Simulation summary

With GW (G0W0@PBE), we obtain for PbMgSSe (R3m) (at 6 GPa) a theoretical minimum direct band gap of 3.092 eV.
Calculations on ZnSiN2 (R3m) with HSE yield a theoretical minimum direct band gap of 2.080 eV.
Calculations on WS₃ (P2₁/c) with r2SCAN0 yield a theoretical minimum direct band gap of 2.365 eV.
With PBE0@PBE, we obtain for GaAl5N6 (Pm) a theoretical minimum direct band gap of 5.148 eV.
Calculations on Ge₂Si (Imm2) (at 4 GPa) with GGA-PBE yield a theoretical minimum direct band gap of 1.039 eV.
Calculations on a sheet of MoSe2 with RPBE yield a theoretical minimum direct band gap of 1.345 eV.
Calculations on Mg₂CdGe₃O₆ (Cm) (at 9 GPa) with r²SCAN yield a theoretical minimum direct band gap of 0.915 eV.
With PBE+D3(BJ), we obtain for Al₄TeSe₂S (P3m1) (sheared by +0.75% between the [11̄00] and [112̄0] axes) a theoretical minimum direct band gap of 1.292 eV.
Calculations on GaAlN2 (R3m) (+3% biaxial strain in the (0001) plane) with HSE06@PBE yield a theoretical minimum direct band gap of 3.347 eV.
With GW (G0W0@PBE), we obtain for Sn₂Ge₂SeS₂Te (Pm) a theoretical minimum direct band gap of 0.861 eV.
With PBE0, we obtain for Pb₂SeTe (R3̄m) a theoretical minimum direct band gap of 1.433 eV. In the lab, PbSe0.5Te0.5 (alloy, Fm-3m) shows a band gap of 0.3 eV (300 K, optical gap).
Calculations on MgSiAs2 (Pna21) with HSE06@PBE yield a theoretical minimum direct band gap of 2.265 eV. In the lab, MgSiAs2 (I-42d) shows a band gap of 1.83 eV.
With r2SCAN+D3(BJ), we obtain for CdHgSSe (P3m1) (+1.5% [112̄0] uniaxial strain, lateral dimensions fixed) (remark: doubtful: the gap is so narrow that the bands may be crossed or inverted) a theoretical minimum direct band gap of 0.133 eV.
Calculations on InAlPAs (P3m1) ((0001) biaxial strain, ε = -1.6%) with WC yield a theoretical minimum direct band gap of 0.507 eV.
Calculations on KRbInNaCl6 (F-43m) with PBEsol+D3 yield a theoretical minimum direct band gap of 2.981 eV.
With GLLB-SC, we obtain for MgZn₃O₄ (P3m1) ((0001) biaxial strain, ε = +1.6%) a theoretical minimum direct band gap of 3.010 eV. Measurements on Mg0.25Zn0.75O (alloy, wurtzite, P63mc) find a band gap of 3.8 eV (film, 300 K, optical absorption).